Compound, Symmetry, Functional, Result, experiment
MgCo(OH)2Cl2, "P3m1, trigonal", HSE06, calculated E_g (direct) 4.79 eV, -
Hg3Se2Cl2, I213, HSE06, calculated E_g (direct) 2.96 eV; calculated band-gap energy (incl. SOC) 2.87 eV; calculated lowest direct bandgap including spin-orbit interaction 2.94 eV, band gap 3.2 eV (diffuse reflectance)